Formula; Space group; Case; Functional; Remark; Result; measured
Ni2CdBr6; -; two-dimensional (2D) nanosheet, in-plane uniaxial ε = +2%, ⊥ shortest lattice translation; PBEsol; -; "max. atomic spin moment ms 1.342 μB; energy relative to the unstrained structure 1.739 meV atom⁻¹; σ2D (uniaxial, tensile positive) 0.769 N/m"; -
hafnium dioxide (HfO2); Pca21, #29; -; MACE-MPA-0 (machine-learned potential); -; volume 11 Å³/atom; HfO2 (P21/c): volume 11.53 Å³/atom (diffraction)
zinc-blende gallium(III) arsenide; F-43m, #216; -; revPBE; without LO-TO splitting; maximum zone-center phonon frequency (no LO-TO splitting) 252 cm-1; highest zone-centre phonon 267.5 cm⁻¹ (zone-centre TO phonon)
Sn3ZrS8; -; two-dimensional (2D) nanosheet; PBE; -; CBM effective mass 0.35 m₀; -
Ga4Al2P3As3; P3m1; -1% uniaxial strain along [11-20]; LDA; -; calculated bandgap energy 0.7 eV; -
AlB2P3; Cmcm, #63; at 3 GPa; rev-vdW-DF2; -; "unit-cell edge length a 3.361 angstrom; lattice parameter b 18.25 angstrom; length of lattice vector c 6.377 angstrom; crystal density 2.404 g/cc; average nearest-neighbour interatomic distance 1.908 angstrom; shortest B–neighbor distance in the first coordination shell 1.837 angstrom"; -
NbZrHf2O8; Amm2, #38; -; r2SCAN; doubtful; N(E) within ~0.4 eV of EF 0.304 states/eV per atom; -
NiCo2VSi2; P21/m, #11; -1% axial strain in the [001] direction; PET-OMat-S (machine-learned potential); -; "energy relative to the unstrained structure 0.824 meV atom⁻¹; σ_uniaxial (tensile > 0) -2.228 GPa"; -
ordered Cd0.5Zn0.5S0.5Se0.5; P3m1, #156; biaxial ε∥ = -0.75%, (0001) plane; Stillinger-Weber (force field); -; volume 23 Å³/atom; -
tin diiodide (SnI2); -; two-dimensional (2D) nanosheet; rSCAN; -; EA 3.9 eV; -
PbSnO2; P4mm; -; r2SCAN+rVV10; doubtful: it includes the strain energy of another functional's geometry; E_form -1.4 eV atom⁻¹; -
Pb2LaNaO6; I-42m, #121; -; LDA; doubtful: it includes the strain energy of another functional's geometry; E_form -1.9 eV atom⁻¹; -